Computed values

formula  symmetry  system  method  remark  result  experimental value
SrMg6Zn4  P-6m2  -  HSEsol  doubtful  density of states within about 0.4 eV of the Fermi level 0.307 states/eV per atom  -
TiCuAl  I4mm  zinc on the copper site (Zn(Cu)), 1 out of 9  SevenNet-l3i5 (machine-learned potential)  -  substitution energy 0.2 eV  -
D022 VPt3  I4/mmm  lithium on the platinum site (Li(Pt)) (site 2 of 2), 1 out of 24  PBEsol+DMFT  -  largest lasting moment of a d shell in the paramagnet 0.681 μB; largest instantaneous moment of a d shell 1.992 μB  -
CaZr4Zn5  P4/mmm  (110) slab, slab thickness = 9.5 Å  r2SCAN+D3(BJ)  -  density of states within about 0.2 eV of the Fermi level 0.746 states/eV per atom  -
AuAg5Zn6  C2/m  (100) surface, 13.5 Å film  SG4  -  density of states within about 0.2 eV of the Fermi level 0.300 states/eV per atom  -
Ba2Ir3O9  I23  iron on the iridium site (Fe(Ir)), 1 out of 6  DFT-r2SCAN  -  lattice constant a 9.393 Å; mean distance from the doped site to its 6 nearest neighbours 1.903 Å; change in volume per atom -1.839 %  -
Y3CoTe  P2_1/m  (010) slab, slab thickness = 5.8 Å  DFT-HSE06  -  work function 2.8 eV  -
YO2  C2/m  -  DFT-r2SCAN  -  volume 13 Å³ per atom  YO2 (P21/c): volume 17.16 Å³/atom (diffraction)
W3MoC4  P-6m2  (11-20) surface, 4.3 Å film  DFT-r2SCAN  -  density of states within about 0.2 eV of the Fermi level 0.674 states/eV per atom  -
Ca5Pd4Ag  P4/mmm  (101) slab, slab thickness = 10.3 Å  DFT-PBEsol  -  work function 3.3 eV  -
ScPbIO6  P312  (11-20) surface, 8.1 Å film  DFT-HSE06  -  ionization potential 8.0 eV  -
ScWN3  P21/m  (010) surface, 5.2 Å film  DFT-PBEsol  -  electron affinity 3.2 eV  -